We ran HSEsol, of the electrons alone, at long wavelengths on Rb2Sb4S7 (space group P2_1/c) and found that its index of refraction (n) is 2.645 and its refractive index anisotropy (Δn) is 0.592. We ran DFT-r2SCAN on Sc2BiSe (space group R-3m) and found that its net magnetic moment μ is 0.00 Bohr magnetons per atom. When Zr3Ni3Sb4 (I-43d) is measured, the thermal conductivity is 4.3 W/(m K) (polycrystal, 295 K, measured total thermal conductivity). When Zr3Ni3Sb4 (space group I-43d) (temperature: 300) is calculated with DFT-PBEsol, the lattice thermal conductivity along the most conductive direction at 300 K from the Boltzmann transport equation with PBEsol is 4.54 W/mK, the average κL at 300 K without isotope scattering (PBEsol, phonon BTE) is 4.91 W/mK, the relative contribution of four-phonon processes to the scattering of heat-carrying modes at 300 K, from the Boltzmann transport equation with the PBEsol functional is 4.0 %, the phonon mean free path at 50% cumulative lattice thermal conductivity at 300 K (BTE, PBEsol) is 39.0 nm, the PBEsol lattice thermal conductivity κa at T = 300 K from the Peierls–Boltzmann equation is 4.54 W/mK and the PBEsol phonon thermal conductivity in the b direction at 300 K from Boltzmann transport theory is 4.54 W/mK. We ran Boltzmann equation in r²SCAN, with Se's mass set to 35 on Sc2OSe2 (space group Pnma) (temperature: 300, mass of: Se, mass: 35.0) and found that its relative coherence contribution to the lattice thermal conductivity at 300 K (BTE, r2SCAN, one element's mass changed) is 5.61 %, its four-phonon contribution to the total scattering rate of heat-carrying phonons at 300 K with one element's mass modified (BTE, r2SCAN) is 5.7 %, its mean free path Λ50 at which the normalized cumulative κ_lat reaches 0.5 (r²SCAN BTE, one element's mass modified, T = 300 K) is 37.5 nm, its lattice thermal conductivity along the a axis at 300 K from the Boltzmann transport equation in r2SCAN with the atomic mass of one element changed is 3.80 W/mK, its b-axis lattice thermal conductivity at 300 K (BTE, r2SCAN) with the atomic mass of one element changed is 8.45 W/mK and its phonon thermal conductivity in the c direction at 300 K from the BTE with r2SCAN force constants and one element assigned a different mass is 4.15 W/mK. We ran r²SCAN+DMFT at 600 K with a fixed double counting on Ho2Co12Si7 (space group P-6) and found that its relative resistivity variation (assumed scattering rate 1/τ → 0.1/τ) is 64 %. We ran r²SCAN+DMFT at 600 K with a fixed double counting on iron monogermanide (space group C2/m) and found that its relative resistivity variation (assumed scattering rate 1/τ → 0.1/τ) is 14 % and its paramagnetic DMFT electronic thermal conductivity at 600 K is 11.1 W/mK. When CsLiHgTe2 (space group I-4m2) is calculated with DD-r²SCANH with spin-orbit coupling, the theoretical E_gap is 1.59 eV. In experiments on GaN (P63mc), the refractive index is 2.6 (near the band-gap wavelength). We ran HSE06 with independent particles, at long wavelengths on hexagonal gallium(III) nitride (wavelength: 589) and found that its n(0) (HSE06, IPA) is 2.17 and its zero-frequency IPA birefringence from the HSE06 band structure is 0.024.